First-principles data

TiHfSe2Te2 (P3m1, no. 156), antimony dopant on a tellurium site (next to 3 Ti), sublattice concentration 1/8
functional: PBE+D3(BJ)
energy of substitution: 1.09 eV

cubic perovskite ZrBaO3
functional: optB88-vdW
volume: 15.1 A^3/atom
lab value: volume = 14.73 Å³/atom (diffraction)